First-principles data

formula	space group	case	functional	remark	result	observed
InGa2P3	P63mc	-	GGA-PBE	-	bulk modulus 69 GPa	-
Al2 Cu1	P-3m1	-	GGA-PBEsol	without LO-TO splitting	ω_max(Γ) 347 1/cm	-
LiIn	Fd-3m	-	DFT-LDA	-	minimum optical phonon frequency ω_min at the Γ point (imaginary modes negative) 140.4 1/cm	-
Mn4BO7	P63	-	PBE+U	-	unit cell dimension a 7.871 angstrom; c-axis length 4.808 angstrom	-
Cr2 Te3	R-3	-	PET-OMat-S (machine-learned potential)	-	C44 31.68 GPa; Poisson's ratio (Hill) 0.188; longitudinal sound velocity vl (polycrystalline) 3.282 km s⁻¹; transverse sound velocity vt of the polycrystalline aggregate 2.034 km s⁻¹; ΘD (elastic) 227.3 K	-
CuSn3O4	Fmm2	-	PW91	doubtful	directional harmonic mean hole mass ⟨1/mh*⟩⁻¹ 1.274 mₑ	-
Se5 Te1 Zn6	P3m1	-	GGA-PBE	-	bulk modulus 53 GPa	-
Lu1 O3 Y1	P-3m1	-	mBJ	-	directional harmonic mean hole mass ⟨1/mh*⟩⁻¹ 1.171 mₑ	-
B1 CaSe	-	uniaxial [110] strain of +1.5%	HSE	-	calculated bandgap energy 3.09 eV	unstrained CaSe (NaCl structure, Fm-3m): band gap = 3.85 eV (2 K, indirect, X-Gamma)
In1 S1	Pnnm	starting from orthorhombic Pnnm	DFT-LDA	doubtful: it relaxed to a cell whose proportions differ from the given one's by over 8%	calculated smallest valence-to-conduction band gap at the same k-point 1.352 eV	smallest direct gap = 2.58 eV (orthorhombic, single crystal, 10 K, optical absorption)
C15 ScAl2	-	-	r²SCAN	-	volume 18.0 Å^3/atom	-
Al1 In1 O6 Zn3	R3m	-	GGA-PBE	-	unit cell dimension a 3.295 angstrom; c-axis length 41.89 angstrom; crystal density 5.489 g/cm3; average nearest-neighbor distance 1.977 angstrom; shortest O nearest-neighbour distance 1.895 angstrom; longest O–X distance (X = first-shell neighbor) 2.207 angstrom	-